crystal & space group & case & theory & remark & volume [Å³/atom] & observed \\
\hline
Mo3 Ta3 W2 & Immm & +1.6% axial strain in the [010] direction & PBEsol & - & 16.3 & - \\
In4GaN5 & I4/m & -1.6% uniaxial strain along [100] & MACE-MPA-0 (machine-learned potential) & - & 12.3 & - \\
Hf1 O4 Zr1 & Cmmm & - & HSE06 & - & 12.6 & - \\
Sc4NO3 & Pm-3m & - & SevenNet-l3i5 (machine-learned potential) & - & 11.2 & - \\
TiSnSSe3 & Cm & +1% biaxial strain in the (100) plane & r2SCAN+D3(BJ) & - & 24.0 & - \\
C₁₄H₈N₂Se₃ & Pca2₁ & P = 8 GPa & r2SCAN+D3(BJ) & doubtful: the cell isn't fully relaxed & 9.3 & C14H8N2Se3 (Pca21) at ambient pressure: volume = 12.67 Å³/atom (296 K, diffraction) \\
CH₅NS₂ & Pc & P = 4 GPa & r2SCAN+D3(BJ) & - & 10.6 & - \\
Ru5Ni2Sn4 & P3m1 & - & PET-OMat-S (machine-learned potential) & - & 16.4 & - \\
Ag6 Al5 Ti1 & Cmmm & +1.5% (001) biaxial strain & r2SCAN & - & 16.5 & - \\
Au1 Ba2 O6 Y1 & P4/mmm & 33% unlike-species pairs, P4/mmm ordering & PET-OMAD-S (machine-learned potential) & - & 15.2 & - \\
Pt1 Ru1 W2 & P4/mmm & - & PBEsol & - & 14.8 & - \\
Mo1 Nb2 Se8 Sn1 & Pmm2 & - & r2SCAN+D3(BJ) & - & 22.9 & - \\
Mn1 Mo2 & I4/mmm & - & OFR2 & not the ground state & 14.2 & - \\
Co6Ni2SiGe3 & P3m1 & - & PET-OMat-S (machine-learned potential) & - & 11.4 & - \\
Pd10SeS7 & P1 & +1% uniaxial strain along [010] & r2SCAN & - & 17.1 & - \\
Hf1 U2 & P6/mmm & - & LAK & - & 21.4 & - \\
Cs2IrCl2Br4 & I4/mmm & - & r2SCAN & - & 33.0 & - \\
CaMgSb & I4/mmm & - & PBEsol & - & 26.1 & - \\
Ca1 F6 Ti1 & R3̄m & - & HSE06 & - & 12.3 & - \\
Ag1 Au1 Sr1 & C2/m & - & PBEsol & - & 24.1 & - \\
SnGe & Amm2 & -1.5% uniaxial strain along [100] & PET-OMAD-S (machine-learned potential) & doubtful: it relaxed to a cell whose proportions differ from the given one's by over 8% & 22.7 & - \\
fluorite-type PbO₂ & - & - & PBEsol & - & 12.6 & PbO2 (P42/mnm): volume = 13.87 Å³/atom (diffraction) \\
SrSnN2O8 & C2/m & - & r2SCAN & - & 11.7 & - \\
Mo3VS7Te & Pm & - & rev-vdW-DF2 & - & 18.5 & - \\
Cd5 Mg1 S3 Te3 & P3m1 & - & MACE-MPA-0 (machine-learned potential) & - & 31.1 & - \\
Pb2 Se1 Te3 Zn2 & P3m1 & - & SevenNet-0+D3(BJ) (machine-learned potential) & - & 34.3 & - \\
C4 Si2 Ti1 W1 & P3m1 & 30% unlike-species pairs, P3m1 ordering & r2SCAN & - & 11.7 & - \\
Cd1 F4 H2 & C2/m & P = 5 GPa & LDA & - & 8.8 & - \\
O6 Pb1 Sr1 Ti2 & P4/mmm & P = 6 GPa & PET-OMAD-S (machine-learned potential) & - & 11.5 & - \\
Cr3Si-type Ti₃Pt & - & - & r2SCAN & - & 15.9 & volume = 15.91 Å³/atom (diffraction) \\
HfTi3Si2Ge2 & Pm & +0.5% uniaxial strain along [001] & PET-MAD-S 1.6 (machine-learned potential) & - & 16.0 & - \\
B2 V3 & P4/mbm & - & SevenNet-l3i5 (machine-learned potential) & - & 9.9 & volume = 10.02 Å³/atom (diffraction) \\